[HSE06 hybrid DFT] Li1 P1 Sn1 (space group No. 186), temperature: 300: lattice thermal conductivity in its best direction at 300 K by the Boltzmann equation in HSE06 = 9.02 W/(m K), mean lattice thermal conductivity with one isotope of each element at 300 K by the Boltzmann equation in HSE06 = 7.48 W/(m K), share of the heat-carrying phonons' scattering that is by four-phonon collisions at 300 K by the Boltzmann equation in HSE06 = 12.5 %, free path beyond which half of the heat is carried at 300 K by the Boltzmann equation in HSE06 = 53.7 nm, lattice thermal conductivity along a at 300 K by the Boltzmann equation in HSE06 = 9.02 W/(m K), lattice thermal conductivity along b at 300 K by the Boltzmann equation in HSE06 = 9.02 W/(m K)
[HSE06 hybrid DFT] beta′-MoO3 (space group P21/c): lattice thermal conductivity in its best direction at 300 K by the Boltzmann equation in HSE06 = 7.63 W/(m K)
[HSE06 hybrid DFT] Ga1 Hg1 Sb1 Te1 (space group No. 160): lattice thermal conductivity in its best direction at 300 K by the Boltzmann equation in HSE06 = 3.10 W/(m K), rise in the lattice thermal conductivity in HSE06 at 300 K with one isotope of each element = 0.92 %
[HSE06 hybrid DFT] Ag1 O6 V2 (space group No. 2), temperature: 300 (remark: without scattering by spins): lattice thermal conductivity in its best direction at 300 K by the Boltzmann equation in HSE06 = 5.93 W/(m K), mean lattice thermal conductivity with one isotope of each element at 300 K by the Boltzmann equation in HSE06 = 3.89 W/(m K), lattice thermal conductivity along a at 300 K by the Boltzmann equation in HSE06 = 5.69 W/(m K), lattice thermal conductivity along b at 300 K by the Boltzmann equation in HSE06 = 3.55 W/(m K), lattice thermal conductivity along c at 300 K by the Boltzmann equation in HSE06 = 3.18 W/(m K)
[HSE06 hybrid DFT] orthorhombic MgSiN2 (space group Pna21), temperature: 300: lattice thermal conductivity in its best direction at 300 K by the Boltzmann equation in HSE06 = 61.40 W/(m K), mean lattice thermal conductivity with one isotope of each element at 300 K by the Boltzmann equation in HSE06 = 60.74 W/(m K), share of the heat-carrying phonons' scattering that is by four-phonon collisions at 300 K by the Boltzmann equation in HSE06 = 2.1 %, free path beyond which half of the heat is carried at 300 K by the Boltzmann equation in HSE06 = 213.5 nm, lattice thermal conductivity along a at 300 K by the Boltzmann equation in HSE06 = 53.72 W/(m K), lattice thermal conductivity along b at 300 K by the Boltzmann equation in HSE06 = 61.40 W/(m K) [experiment: thermal conductivity = 23 W/(m K) (polycrystal, 300 K)]
[HSE06 hybrid DFT] NbCoSn half-Heusler, temperature: 300: lattice thermal conductivity in its best direction at 300 K by the Boltzmann equation in HSE06 = 23.90 W/(m K), mean lattice thermal conductivity with one isotope of each element at 300 K by the Boltzmann equation in HSE06 = 24.59 W/(m K), share of the heat-carrying phonons' scattering that is by four-phonon collisions at 300 K by the Boltzmann equation in HSE06 = 3.2 %, free path beyond which half of the heat is carried at 300 K by the Boltzmann equation in HSE06 = 56.6 nm, lattice thermal conductivity along a at 300 K by the Boltzmann equation in HSE06 = 23.90 W/(m K), lattice thermal conductivity along b at 300 K by the Boltzmann equation in HSE06 = 23.90 W/(m K) [experiment: thermal conductivity = 9.8 W/(m K) (polycrystal, 323 K, less the electrons' part, laser flash)]
[HSE06 hybrid DFT] CuCd2InS4 (space group I-42m): lattice thermal conductivity in its best direction at 300 K by the Boltzmann equation in HSE06 = 8.34 W/(m K)
[HSE06 hybrid DFT] Bi1 O6 V1 Zn2 (space group No. 2): lattice thermal conductivity in its best direction at 300 K by the Boltzmann equation in HSE06 = 1.91 W/(m K)
[HSE06 hybrid DFT] Ga1 O6 Sc3 (space group No. 206), temperature: 300: lattice thermal conductivity in its best direction at 300 K by the Boltzmann equation in HSE06 = 5.73 W/(m K), mean lattice thermal conductivity with one isotope of each element at 300 K by the Boltzmann equation in HSE06 = 5.79 W/(m K), share of the heat-carrying phonons' scattering that is by four-phonon collisions at 300 K by the Boltzmann equation in HSE06 = 3.2 %, free path beyond which half of the heat is carried at 300 K by the Boltzmann equation in HSE06 = 29.1 nm, lattice thermal conductivity along a at 300 K by the Boltzmann equation in HSE06 = 5.73 W/(m K), lattice thermal conductivity along b at 300 K by the Boltzmann equation in HSE06 = 5.73 W/(m K)
[HSE06 hybrid DFT] Te2O5 (space group P21), temperature: 300: lattice thermal conductivity in its best direction at 300 K by the Boltzmann equation in HSE06 = 8.66 W/(m K), mean lattice thermal conductivity with one isotope of each element at 300 K by the Boltzmann equation in HSE06 = 6.15 W/(m K), share of the heat-carrying phonons' scattering that is by four-phonon collisions at 300 K by the Boltzmann equation in HSE06 = 10.6 %, free path beyond which half of the heat is carried at 300 K by the Boltzmann equation in HSE06 = 38.2 nm, lattice thermal conductivity along a at 300 K by the Boltzmann equation in HSE06 = 6.85 W/(m K), lattice thermal conductivity along b at 300 K by the Boltzmann equation in HSE06 = 8.66 W/(m K)
[HSE06 hybrid DFT] β-calcium orthosilicate, temperature: 300: lattice thermal conductivity in its best direction at 300 K by the Boltzmann equation in HSE06 = 2.84 W/(m K), mean lattice thermal conductivity with one isotope of each element at 300 K by the Boltzmann equation in HSE06 = 2.46 W/(m K), share of the heat-carrying phonons' scattering that is by four-phonon collisions at 300 K by the Boltzmann equation in HSE06 = 13.8 %, free path beyond which half of the heat is carried at 300 K by the Boltzmann equation in HSE06 = 10.2 nm, lattice thermal conductivity along a at 300 K by the Boltzmann equation in HSE06 = 2.18 W/(m K), lattice thermal conductivity along b at 300 K by the Boltzmann equation in HSE06 = 2.84 W/(m K)
[HSE06 hybrid DFT] Li2CaGeO4 (space group I-42m): lattice thermal conductivity in its best direction at 300 K by the Boltzmann equation in HSE06 = 7.19 W/(m K)